{"compound": "ZrSi5N8", "space_group": "I-4, #82", "method": "PBE", "density [g/cm³]": 3.802, "mean distance to the nearest neighbour [Å]": 1.768, "lattice constant a [Å]": 6.715, "lattice constant c [Å]": 6.659, "mean distance from the Zr site to its 4 nearest neighbours [Å]": 2.010}
{"compound": "Ga3N2As", "space_group": "Imm2, #44", "method": "PBEsol", "density [g/cm³]": 5.985, "mean distance to the nearest neighbour [Å]": 2.035, "lattice constant a [Å]": 3.431, "lattice constant b [Å]": 10.38, "lattice constant c [Å]": 4.863, "mean distance from the N site to its 4 nearest neighbours [Å]": 1.999}
{"compound": "fcc Sb", "space_group": "Fm-3m, #225", "method": "PBEsol", "density [g/cm³]": 7.714, "mean distance to the nearest neighbour [Å]": 3.334, "lattice constant a [Å]": 4.715, "mean distance from the Sb site to its 12 nearest neighbours [Å]": 3.334, "expt.": "a = 4.61 Å (diffraction); Sb (trigonal, R-3m): density 6.62 g/cm³ (293 K)"}
{"compound": "ErNbMo4", "space_group": "F-43m, #216", "system": "+2% uniaxial strain along [110]", "method": "PBEsol", "density [g/cm³]": 10.02, "mean distance to the nearest neighbour [Å]": 2.793, "shortest distance from Nb to its first shell of neighbours [Å]": 3.076, "longest distance from Nb to its first shell of neighbours [Å]": 3.285, "mean transverse strain [%]": -0.645}
{"compound": "NbSnS2Se2", "space_group": "P3m1, #156", "method": "r2SCAN+D3(BJ)", "density [g/cm³]": 5.316, "mean distance to the nearest neighbour [Å]": 2.567, "lattice constant a [Å]": 3.597, "lattice constant c [Å]": 12.09, "mean distance from the Nb site to its 6 nearest neighbours [Å]": 2.569}
{"compound": "Pb2AsNbO6", "space_group": "Pmm2, #25", "method": "PBEsol", "density [g/cm³]": 7.815, "mean distance to the nearest neighbour [Å]": 1.997, "lattice constant a [Å]": 4.026, "lattice constant b [Å]": 8.116, "lattice constant c [Å]": 4.410, "mean distance from the Nb site to its 5 nearest neighbours [Å]": 1.959}
{"compound": "WRuSi", "space_group": "P-62m, #189", "method": "PBE", "density [g/cm³]": 12.20, "mean distance to the nearest neighbour [Å]": 2.450, "lattice constant a [Å]": 6.176, "lattice constant c [Å]": 3.867, "mean distance from the W site to its 15 nearest neighbours [Å]": 2.907}
{"compound": "ordered ZnS0.5Se0.5", "space_group": "R-3m, #166", "method": "PBEsol", "density [g/cm³]": 5.900, "mean distance to the nearest neighbour [Å]": 2.551, "lattice constant a [Å]": 3.625, "lattice constant c [Å]": 17.94, "mean distance from the Zn site to its 6 nearest neighbours [Å]": 2.573}
{"compound": "ZrReB4", "space_group": "P-6m2", "method": "LDA", "density [g/cm³]": 9.239, "mean distance to the nearest neighbour [Å]": 1.940, "lattice constant a [Å]": 3.023, "lattice constant c [Å]": 14.57, "mean distance from the Zr site to its 10 nearest neighbours [Å]": 2.492}
{"compound": "ZnSiO3", "space_group": "R32, #155", "method": "PBE", "density [g/cm³]": 5.140, "mean distance to the nearest neighbour [Å]": 1.850, "lattice constant a [Å]": 4.959, "lattice constant c [Å]": 12.88, "mean distance from the Zn site to its 6 nearest neighbours [Å]": 2.135, "expt.": "ZnSiO3 (amorphous): density 3.86 g/cm³ (glass)"}
{"compound": "HfSiO4", "space_group": "P2, #3", "method": "r2SCAN", "density [g/cm³]": 4.064, "mean distance to the nearest neighbour [Å]": 1.702, "lattice constant a [Å]": 5.695, "lattice constant b [Å]": 6.156, "lattice constant c [Å]": 9.469, "β of the conventional cell [°]": 92.05, "expt.": "HfSiO4 (zircon type (hafnon), I41/amd): density 6.97 g/cm³ (synthetic)"}
{"compound": "Sc3Al2B3N8", "space_group": "Pmm2, #25", "method": "PBE+D3(BJ)", "density [g/cm³]": 2.860, "mean distance to the nearest neighbour [Å]": 1.677, "lattice constant a [Å]": 2.857, "lattice constant b [Å]": 6.080, "lattice constant c [Å]": 11.14, "mean distance from the Sc site to its 3 nearest neighbours [Å]": 1.996}
{"compound": "GeSb2Te4", "space_group": "I-4m2, #119", "method": "PBEsol", "density [g/cm³]": 6.393, "mean distance to the nearest neighbour [Å]": 2.966, "lattice constant a [Å]": 6.014, "lattice constant c [Å]": 11.87, "mean distance from the Ge site to its 6 nearest neighbours [Å]": 2.975, "expt.": "GeSb2Te4 (stable, layered, R-3m): density 6.467 g/cm³ (calculated from lattice parameters)"}
{"compound": "K3NaCrCl6", "space_group": "R-3m, #166", "method": "r2SCAN", "density [g/cm³]": 2.123, "mean distance to the nearest neighbour [Å]": 2.703, "lattice constant a [Å]": 12.71, "lattice constant c [Å]": 6.789, "mean distance from the Cr site to its 6 nearest neighbours [Å]": 2.524}
{"compound": "Al2O3", "space_group": "Pbcn, #60", "method": "PBEsol", "density [g/cm³]": 4.045, "mean distance to the nearest neighbour [Å]": 1.864, "lattice constant a [Å]": 7.030, "lattice constant b [Å]": 4.812, "lattice constant c [Å]": 4.949, "mean distance from the Al site to its 6 nearest neighbours [Å]": 1.930, "expt.": "Al2O3 (hexagonal, R-3c): density 4 g/cm³"}
{"compound": "GeBi2Te4", "space_group": "R-3m, #166", "method": "rev-vdW-DF2", "density [g/cm³]": 7.312, "mean distance to the nearest neighbour [Å]": 3.050, "lattice constant a [Å]": 4.365, "lattice constant c [Å]": 41.33, "mean distance from the Ge site to its 6 nearest neighbours [Å]": 3.016, "expt.": "density 7.54 g/cm³ (hexagonal), a = 4.322 Å (trigonal)"}
{"compound": "KAgTa2O6", "space_group": "R32, #155", "method": "PBEsol", "density [g/cm³]": 8.094, "mean distance to the nearest neighbour [Å]": 2.111, "lattice constant a [Å]": 5.583, "lattice constant c [Å]": 13.79, "mean distance from the K site to its 6 nearest neighbours [Å]": 2.747}
{"compound": "Sr3Nb2HfO9", "space_group": "P-3m1, #164", "method": "PBEsol", "density [g/cm³]": 6.457, "mean distance to the nearest neighbour [Å]": 2.180, "lattice constant a [Å]": 5.724, "lattice constant c [Å]": 6.991, "mean distance from the Hf site to its 6 nearest neighbours [Å]": 2.049}
{"compound": "BaGd", "space_group": "Pm-3m, #221", "system": "+1% biaxial strain in the (001) plane", "method": "LDA", "density [g/cm³]": 6.328, "mean distance to the nearest neighbour [Å]": 3.690, "shortest distance from Gd to its first shell of neighbours [Å]": 3.690, "longest distance from Gd to its first shell of neighbours [Å]": 3.690, "strain normal to the (001) plane [%]": -1.904}
{"compound": "Mg3ZnO4", "space_group": "P4/mmm", "method": "PBEsol", "density [g/cm³]": 4.443, "mean distance to the nearest neighbour [Å]": 2.103, "lattice constant a [Å]": 2.991, "lattice constant c [Å]": 8.449, "shortest distance from Zn to another atom [Å]": 2.115}
{"compound": "YAlN2", "space_group": "P4/mmm, #123", "method": "PBEsol", "density [g/cm³]": 5.010, "mean distance to the nearest neighbour [Å]": 2.276, "lattice constant a [Å]": 3.237, "lattice constant c [Å]": 4.551, "mean distance from the Al site to its 6 nearest neighbours [Å]": 2.285}
{"compound": "Ta3WC2", "space_group": "P-3m1", "system": "P-3m1 order with 25% unlike pairs", "method": "r2SCAN", "density [g/cm³]": 15.42, "mean distance to the nearest neighbour [Å]": 2.169, "lattice constant a [Å]": 3.101, "lattice constant c [Å]": 19.42}
{"compound": "Nb4Zr2C3", "space_group": "C2/m, #12", "method": "r2SCAN", "density [g/cm³]": 7.252, "mean distance to the nearest neighbour [Å]": 2.210, "lattice constant a [Å]": 16.73, "lattice constant b [Å]": 3.170, "lattice constant c [Å]": 5.099, "β of the conventional cell [°]": 91.72}
{"compound": "HfRuN2", "space_group": "P-3m1, #164", "method": "r2SCAN", "density [g/cm³]": 11.56, "mean distance to the nearest neighbour [Å]": 2.150, "lattice constant a [Å]": 3.121, "lattice constant c [Å]": 10.47, "mean distance from the Ru site to its 6 nearest neighbours [Å]": 2.241}
{"compound": "ScB2N3", "space_group": "Amm2, #38", "method": "rev-vdW-DF2", "density [g/cm³]": 3.196, "mean distance to the nearest neighbour [Å]": 1.547, "lattice constant a [Å]": 5.307, "lattice constant b [Å]": 2.696, "lattice constant c [Å]": 15.77, "mean distance from the Sc site to its 3 nearest neighbours [Å]": 2.026}
{"compound": "CdPbSi2O7", "space_group": "C2, #5", "method": "PBE", "density [g/cm³]": 5.633, "mean distance to the nearest neighbour [Å]": 1.746, "lattice constant a [Å]": 6.939, "lattice constant b [Å]": 8.885, "lattice constant c [Å]": 4.778, "β of the conventional cell [°]": 102.5}
{"compound": "rock-salt ZnO", "space_group": "Fm-3m", "system": "+1% biaxial strain in the (001) plane", "method": "PBEsol", "density [g/cm³]": 6.865, "mean distance to the nearest neighbour [Å]": 2.113, "shortest distance from O to its first shell of neighbours [Å]": 2.113, "longest distance from O to its first shell of neighbours [Å]": 2.158, "strain normal to the (001) plane [%]": -1.148, "expt.": "unstrained ZnO (rock salt, Fm-3m): density 6.91 g/cm³"}
{"compound": "Cu3CdGe4O8", "space_group": "Pm, #6", "method": "PBE", "density [g/cm³]": 4.345, "mean distance to the nearest neighbour [Å]": 1.905, "lattice constant a [Å]": 9.010, "lattice constant b [Å]": 3.037, "lattice constant c [Å]": 10.08, "β of the conventional cell [°]": 91.11}
{"compound": "ordered Ba3Sn0.5Si0.5O5", "space_group": "I-42m, #121", "method": "PBEsol", "density [g/cm³]": 5.964, "mean distance to the nearest neighbour [Å]": 2.185, "lattice constant a [Å]": 7.294, "lattice constant c [Å]": 11.83, "mean distance from the Sn site to its 4 nearest neighbours [Å]": 1.940}
{"compound": "GeHfO3", "space_group": "Amm2, #38", "method": "PBE", "density [g/cm³]": 7.030, "mean distance to the nearest neighbour [Å]": 1.964, "lattice constant a [Å]": 4.034, "lattice constant b [Å]": 5.781, "lattice constant c [Å]": 6.059, "mean distance from the Hf site to its 4 nearest neighbours [Å]": 2.030}
{"compound": "ordered CuInS0.5Se1.5", "space_group": "C2, #5", "method": "PBE", "density [g/cm³]": 5.305, "mean distance to the nearest neighbour [Å]": 2.422, "lattice constant a [Å]": 13.02, "lattice constant b [Å]": 5.794, "lattice constant c [Å]": 5.798, "β of the conventional cell [°]": 116.4}
{"compound": "TaVO5", "space_group": "Pm, #6", "system": "at 6 GPa", "method": "r2SCAN", "density [g/cm³]": 6.332, "mean distance to the nearest neighbour [Å]": 1.814, "mean distance from the V site to its 6 nearest neighbours [Å]": 1.874}